Simulation summary

gallium phosphide GaP, S incorporated on the P sublattice (S_P), 1 in 16 by PET-OMat-S (machine-learned potential) -> substitution energy E_sub -0.11 eV
Janus SnSSe (P3m1, No. 156), nanosheet, 3 layers by HSE06@PBE (remark: doubtful) -> ionisation energy 6.86 eV
MgCuO2 (Pmn21), (100) surface, 8.3 Å film by GGA-PBE -> work function 5.04 eV
arsenolamprite (As) by r²SCAN -> average DOS within approximately ±0.2 eV of the Fermi level 0.063 states/eV per atom
indium gallium nitride InGaN2, film, in (11-20) orientation,, about 8 Å thick (on the ordered crystal's own axes), with Sc for the outermost In by GGA-PBEsol -> ionisation energy 4.11 eV
tantalum molybdenum oxide Ta2Mo2O11 (R-3m, No. 166), nanosheet, 1 layer by HSE06@PBE -> electron affinity (EA) 5.31 eV
rubidium lanthanum ruthenium oxide RbLaRu2O6 (P4/mmm, No. 123), neutral vacant O site (Va_O) (site 1 of 3), 30-atom cell, from the pure elements by MACE-MPA-0 (machine-learned potential) -> defect formation enthalpy ΔHf 2.67 eV
Hg, (001) film, about 8 Å thick, with Zn for the outermost Hg by GGA-PBE (remark: doubtful) -> average DOS within approximately ±0.2 eV of the Fermi level 0.281 states/eV per atom
Ni3In2Sb2 (Cm) by LDA -> calculated Eg 0.00 eV
LiZrNbCu intermetallic (Pmm2, No. 25), (010) surface, 6.5 Å film by GGA-PBE -> average DOS within approximately ±0.2 eV of the Fermi level 1.032 states/eV per atom
rutile GeO2, (100) surface, 11.2 Å film by revPBE (remark: doubtful: it includes the strain energy of another functional's geometry) -> γ_surf 0.58 J/m^2
GeSb2Te4 (R3m, No. 160) by HSE03 -> calculated Eg^dir 0.367 eV
Na2SeO4 (Fddd, No. 70) by r²SCAN -> lattice parameter a 6.085 Å, unit-cell edge length b 10.07 Å, c-axis lattice parameter 12.54 Å [experiment: a = 6.099, b = 10.163, c = 12.59 Å (diffraction, on the paper's own axes)]
Al5BN6 (P-62m, No. 189) by rVV10 -> V/N 12.6 Å^3/atom
Ni2GeSi (P21, No. 4), (100) surface, 4.7 Å film by MACE-MPA-0 (machine-learned potential) -> γ_surf 0.79 J/m^2
Pd4Se3S5 (R3, No. 146) by GGA-PBE -> ΔHf -0.21 eV per atom
MoSi2-type FeAl2 (I4/mmm), Ag substituting for Fe, 20% Ag by GGA-PBEsol -> lattice parameter a 3.081 Å, c-axis lattice parameter 8.328 Å, mean distance between the dopant and its 8 nearest neighbours 2.635 Å, volume change per atom 5.673 %
titanium vanadium oxide TiVO4 (Cmmm, No. 65), (100) surface, 9.8 Å film by GGA-PBE -> work function 5.92 eV
IrPd intermetallic (P4/mmm, No. 123), (110) surface, 5.8 Å film by GGA-PBE -> work function 5.17 eV
MgZnO2 (Cm), (010) surface, 6.5 Å film by PBE+D3 -> calculated Eg^dir 2.099 eV [experiment: MgZnO2 (alloy, P63mc): band gap = 4.5 eV (film)]
low cristobalite (SiO2), neutral vacant O site (Va_O), 24-atom cell by HSE06@PBE -> calculated maximum gap around the Fermi energy 6.960 eV, calculated E_gap (HOMO-LUMO) 6.960 eV [experiment: undoped SiO2 (amorphous, fused silica): band gap = 9.0 eV (298 K)]
chalcopyrite AgGaSe2 (I-42d), (110) surface, 8.4 Å film by TPSS -> electron affinity (EA) 4.13 eV
Zr2Ti3Nb intermetallic (P-6m2, No. 187) by optB88-vdW -> average DOS within approximately ±0.4 eV of the Fermi level 1.347 states/eV per atom
Ge2SSe, sheet by PBE0@PBE -> calculated maximum gap around the Fermi energy 2.152 eV, calculated E_gap (HOMO-LUMO) 2.152 eV